At the DFT (r2SCAN) level, Y2Pt2Ga3 [C2/m] (on the lattice of Y2Ni2Ga3) shows a DOS near EF (about ±0.2 eV) of 0.594 states/eV per atom.
At the DFT-PBEsol level, Cd2Sn2SiO8 [C2/m] (at 2.5 GPa) shows a volume per atom of 12.6 A^3/atom.
At the DFT-PBEsol level, TiCoNi2Ge2 [P4mm, no. 99] shows a lowest zone-centre optic mode frequency (negative when imaginary) of 98.69 cm⁻¹.
At the PBEsol+DMFT level, CsPdO6Br [P312, no. 149] shows a maximum PM-phase persistent d-shell moment of 0.014 Bohr magnetons and a largest instantaneous d-shell magnetic moment of 1.120 Bohr magnetons.
At the HSE06+D3(BJ) level, C18H8N4O2 [C2/m] (at 1 GPa) shows a calculated E_gap of 2.70 eV.
According to DFT-PBEsol, Pb9Sb8S21 [C2/c, no. 15] ([100]–[010] shear strain: +2.25%) has an energy relative to the unstrained structure of 0.996 meV per atom and a τ of 0.571 GPa.
At the HSE12 level, ordered AlP0.2Sb0.8 [R3m, no. 160] (+1% isotropic strain within the (0001) plane) shows a calculated E_gap of 1.12 eV.
According to DFT (r2SCAN), Ru3Ni [Pmm2, no. 25] (+0.75% isotropic strain within the (001) plane) has a maximum distance from Ni to its first-shell neighbors of 2.715 Å and a relative change in the (001) interplanar spacing of -0.574 %.
At the DFT (LDA) level, rhombohedral potassium niobate [R3m, no. 160] shows an average electron effective mass of 0.45 m₀.
According to DFT-PBEsol, Pu3Sn [P4mm, no. 99] ((100) biaxial strain, ε∥ = +1.5%, ε⊥ = 0) (remark: doubtful) has an energy relative to the unstrained structure of 4.833 meV per atom.
At the DFT (r2SCAN) level, Mg4In4Al [Cm, no. 8] shows a volume per atom of 22.4 A^3/atom.
According to DFT (r2SCAN), WNi4Al3 [I4/mmm, no. 139] (under uniaxial strain of +1% in the [001] direction) has a DOS near EF (about ±0.2 eV) of 0.519 states/eV per atom, an energy relative to the unstrained structure of 0.558 meV per atom and a uniaxial stress (+ tensile, − compressive) of 1.282 GPa.
At the DFT-PBEsol level, Pb2Ca2Sb2Se [I4/mmm, no. 139] shows a volume per atom of 32.6 A^3/atom.
At the DFT (r2SCAN) level, RbZn4As3 [P4/mmm, no. 123] shows a volume per atom of 22.3 A^3/atom. Experiment gives it a volume of 22.52 Å³/atom (200 K, diffraction).
According to vdW-DF2, Ti3Cr2C2N3 [I4mm, no. 107] (external pressure of 8 GPa) has a total magnetic moment per atom of 0.44 μ_B/atom.
According to vdW-DF, Zr2Ta5 [I4/mmm, no. 139] has a DOS near EF (about ±0.2 eV) of 1.386 states/eV per atom.